## Ta2O5 (Pmmn), at 12 GPa
PBE results
lattice parameter along the a axis: 3.803 Å
unit-cell parameter b: 12.91 Å
lattice constant c: 3.838 Å
density: 7.789 g/cm3
mean distance to the closest neighbouring atom: 1.918 Å
largest Ta–ligand distance in the first coordination shell: 2.186 Å
observed: Ta2O5 (rhombic) at ambient pressure: density 8.2 g/cm³

## CsCaI2Br (Pmmm)
PBEsol results
lattice parameter along the a axis: 4.471 Å
unit-cell parameter b: 5.548 Å
lattice constant c: 8.243 Å
density: 4.116 g/cm3
mean distance to the closest neighbouring atom: 3.172 Å
shortest Br–neighbor distance in the first coordination shell: 2.774 Å
observed: CsCaI2Br (phase not stated): density 3.9 g/cm³ (single crystal, Eu-doped)

## Hg2SeTe (P3m1)
PBEsol results
lattice parameter along the a axis: 4.477 Å
lattice constant c: 7.337 Å
density: 7.924 g/cm3
mean distance to the closest neighbouring atom: 2.701 Å
shortest Te–neighbor distance in the first coordination shell: 2.791 Å
largest Te–ligand distance in the first coordination shell: 2.832 Å

## Mn2SbO5 (P-1)
PBE+U results
lattice parameter along the a axis: 5.036 Å
unit-cell parameter b: 6.681 Å
lattice constant c: 7.253 Å

## CdMnSe2 (R-3m), -2.4% biaxial strain in the (0001) plane
PBEsol results
lattice parameter along the a axis: 3.770 Å
lattice constant c: 19.65 Å
density: 6.702 g/cm3
mean distance to the closest neighbouring atom: 2.683 Å
shortest Cd–neighbor distance in the first coordination shell: 2.812 Å
largest Cd–ligand distance in the first coordination shell: 2.812 Å

## WMoS2Se2 (P-6m2)
PBE+D3(BJ) results
lattice parameter along the a axis: 3.214 Å
lattice constant c: 12.42 Å
density: 7.501 g/cm3
mean distance to the closest neighbouring atom: 2.470 Å

## SnCdO2 (P4mm), at 2 GPa
rev-vdW-DF2 results
lattice parameter along the a axis: 3.940 Å
lattice constant c: 13.86 Å
density: 6.091 g/cm3
mean distance to the closest neighbouring atom: 2.208 Å
shortest Cd–neighbor distance in the first coordination shell: 2.159 Å
largest Cd–ligand distance in the first coordination shell: 2.257 Å

## ScVSiGe (Pmc21)
PBEsol results
lattice parameter along the a axis: 3.694 Å
unit-cell parameter b: 5.066 Å
lattice constant c: 6.667 Å
density: 5.232 g/cm3
mean distance to the closest neighbouring atom: 2.518 Å

## PtS2, two-dimensional (2D) nanosheet
PBE results
lattice parameter along the a axis: 3.573 Å
mean distance to the closest neighbouring atom: 2.401 Å
vertical height h between the lowest and highest atoms: 2.457 Å

## LiAgCl2 (R-3m), +0.8% uniaxial strain along [1-100]
PBEsol results
lattice parameter along the a axis: 3.740 Å
lattice constant c: 18.41 Å
density: 4.170 g/cm3
mean distance to the closest neighbouring atom: 2.604 Å
shortest Ag–neighbor distance in the first coordination shell: 2.714 Å
largest Ag–ligand distance in the first coordination shell: 2.720 Å

## B2 ZrRu (Pm-3m), at 8 GPa
PBEsol results
lattice parameter along the a axis: 3.192 Å
density: 9.813 g/cm3
mean distance to the closest neighbouring atom: 2.765 Å
shortest Ru–neighbor distance in the first coordination shell: 2.765 Å
largest Ru–ligand distance in the first coordination shell: 2.765 Å
volumetric change: -3.645 %
observed: ZrRu (Pm-3m) at ambient pressure: a = 3.25 Å (diffraction)

## GaAlSb2 (P3m1), -1.5% uniaxial strain along [11-20]
PBEsol results
lattice parameter along the a axis: 4.327 Å
lattice constant c: 21.45 Å
density: 4.922 g/cm3
mean distance to the closest neighbouring atom: 2.643 Å
shortest Al–neighbor distance in the first coordination shell: 2.646 Å
largest Al–ligand distance in the first coordination shell: 2.679 Å

## CoAuCu (P3m1), at 10 GPa
PBE results
lattice parameter along the a axis: 2.692 Å
lattice constant c: 12.64 Å
density: 13.37 g/cm3
mean distance to the closest neighbouring atom: 2.540 Å
shortest Cu–neighbor distance in the first coordination shell: 2.465 Å
largest Cu–ligand distance in the first coordination shell: 2.703 Å

## Co2ZrSi2 (I4/mmm)
PBE results
lattice parameter along the a axis: 3.742 Å
lattice constant c: 9.674 Å
density: 6.504 g/cm3
mean distance to the closest neighbouring atom: 2.374 Å
shortest Co–neighbor distance in the first coordination shell: 2.244 Å
largest Co–ligand distance in the first coordination shell: 2.244 Å

## Lu4CoSn8 (Pmm2), -0.5% biaxial strain in the (001) plane
r2SCAN results
lattice parameter along the a axis: 4.318 Å
unit-cell parameter b: 4.332 Å
lattice constant c: 16.54 Å
density: 9.170 g/cm3
mean distance to the closest neighbouring atom: 2.872 Å
shortest Sn–neighbor distance in the first coordination shell: 2.417 Å

## CaS3 (Pmm2), at 0.5 GPa
PBEsol results
remark: doubtful: the k-mesh, or the interpolation on it, may be too coarse
lattice parameter along the a axis: 4.172 Å
unit-cell parameter b: 5.125 Å
lattice constant c: 3.863 Å
density: 2.740 g/cm3
mean distance to the closest neighbouring atom: 2.464 Å
shortest Ca–neighbor distance in the first coordination shell: 2.794 Å

## YSc3InN5 (R3m)
PBEsol results
lattice parameter along the a axis: 3.258 Å
lattice constant c: 39.41 Å
density: 5.620 g/cm3
mean distance to the closest neighbouring atom: 2.276 Å
shortest N–neighbor distance in the first coordination shell: 2.236 Å
largest N–ligand distance in the first coordination shell: 2.360 Å

## RbLaTa2O7 (P4/mmm), +1% biaxial strain in the (110) plane
r2SCAN results
lattice parameter along the a axis: 3.889 Å
lattice constant c: 11.36 Å
density: 6.752 g/cm3
mean distance to the closest neighbouring atom: 2.116 Å
shortest Ta–neighbor distance in the first coordination shell: 1.791 Å
largest Ta–ligand distance in the first coordination shell: 1.992 Å
observed: unstrained RbLaTa2O7 (tetragonal layered perovskite, P4/mmm): a = 3.881, c = 11.121 Å (powder, X-ray diffraction)

## HgZnS2 (P2), -1.2% uniaxial strain along [001]
PBEsol results
lattice parameter along the a axis: 6.846 Å
unit-cell parameter b: 3.912 Å
lattice constant c: 8.847 Å
density: 6.940 g/cm3
mean distance to the closest neighbouring atom: 2.376 Å
shortest S–neighbor distance in the first coordination shell: 2.291 Å

## In2AlGaAs4 (Pm)
PBE results
lattice parameter along the a axis: 6.896 Å
unit-cell parameter b: 4.201 Å
lattice constant c: 7.298 Å
density: 4.917 g/cm3
mean distance to the closest neighbouring atom: 2.529 Å
lattice angle β of the conventional cell: 90.09 degrees

## SrGa2In2 (Imm2)
PBE results
lattice parameter along the a axis: 4.593 Å
unit-cell parameter b: 4.892 Å
lattice constant c: 11.63 Å
density: 5.803 g/cm3
mean distance to the closest neighbouring atom: 2.890 Å
shortest In–neighbor distance in the first coordination shell: 2.690 Å

## Cs2Cu2TiSe4 (P42/mcm), -3% biaxial strain in the (001) plane
PBEsol results
lattice parameter along the a axis: 5.610 Å
lattice constant c: 14.60 Å
density: 5.470 g/cm3
mean distance to the closest neighbouring atom: 2.669 Å
shortest Cs–neighbor distance in the first coordination shell: 3.602 Å
largest Cs–ligand distance in the first coordination shell: 4.170 Å
observed: unstrained Cs2Cu2TiSe4 (P42/mcm): a = 5.852 Å (153 K, X-ray diffraction)

## NiHg4 (Im-3m), at 1.5 GPa
r2SCAN results
lattice parameter along the a axis: 6.056 Å
density: 12.88 g/cm3
mean distance to the closest neighbouring atom: 2.622 Å
shortest Ni–neighbor distance in the first coordination shell: 2.622 Å
largest Ni–ligand distance in the first coordination shell: 2.622 Å
volumetric change: -2.074 %
observed: NiHg4 (cI10, Im-3m) at ambient pressure: a = 6.01 Å

## SnGeSi6 (Pm), +0.75% uniaxial strain along [010]
PBEsol results
lattice parameter along the a axis: 6.829 Å
unit-cell parameter b: 3.989 Å
lattice constant c: 6.842 Å
density: 3.397 g/cm3
mean distance to the closest neighbouring atom: 2.383 Å
shortest Ge–neighbor distance in the first coordination shell: 2.408 Å